Simulation summary

Crystal  Space group  Method  Remark  Formation energy [eV/atom]  measured
RbAuI3  C2/m  r²SCAN0  -  -0.84  -
TlHgCl3  Pnma  PBE+D3  D3 may have made this false  -0.91  -
ThSi2-type BaGe2  -  revTPSS  -  -0.61  -
CaB6  Pm-3m  DFT (LDA)  -  -0.41  formation enthalpy = -28.6 kcal/mol (298 K)
O'3-NaNiO2  -  revPBE+D3  -  -1.12  -
D024 HfPd3  -  OFR2  -  -0.89  formation enthalpy = -354 kJ/mol, or -0.9172 eV/atom (powder, direct synthesis calorimetry)
Br2Zn  I41/acd  AM05  -  -0.87  formation enthalpy = -78.6 kcal/mol (298 K)
La3LuSe6  Pnnm  rVV10  -  -1.99  -
1T-S2Ti  -  optB88-vdW  -  -1.43  formation enthalpy = -407.1 kJ/mol (A (low-temperature solid), 298 K)
zincblende MgS  -  revTPSS  -  -1.48  MgS (Fm-3m): formation enthalpy = -84.39 kcal/mol (298 K)
Ag2KS3Sb  P-1  r²SCAN+rVV10  -  -0.54  -
brown phase BaCuNd2O5  -  r²SCAN+U  -  -2.94  -
Cs2Ge3S8Zn  P21/c  DFT-PBE  -  -0.74  -
Tm2S3  Ia-3  r²SCANh  -  -2.44  -
B2 RuGa  Pm-3m  DFT-PBEsol  -  -0.30  formation enthalpy = -0.3669 eV/atom (powder, high-temperature direct synthesis calorimetry)
orthopyroxene GeMnO3  -  B3LYP  -  -1.92  -